Task: estimate the r²SCAN result for Pt3La2Ca2 (space group R-3m).
Answer: lightness in the CIE L*a*b* color space 68, CIELAB red-green coordinate a* 2, CIE b* -5 and colour coordinate C* (CIELAB) 6

As measured, GaInS3 (P61) has a band gap of 2.73 eV (imaging spectroscopic ellipsometry).
Task: estimate the HSE result for GaInS3 (space group P1).
Answer: computed E_gap 1.63 eV

Task: estimate the r2SCAN+rVV10 result for Pd2RhTe6 (space group P-31m).
Answer: optical absorption per unit volume of a small spherical particle in water between 400 and 700 nm 15 μm²/μm³ and optical absorption per unit volume of a small spherical particle in water between 700 and 1350 nm 4.0 μm²/μm³

Task: estimate the HSE result for HfCu2Ba2Se5 (space group C2/m).
Answer: computed E_gap 0.75 eV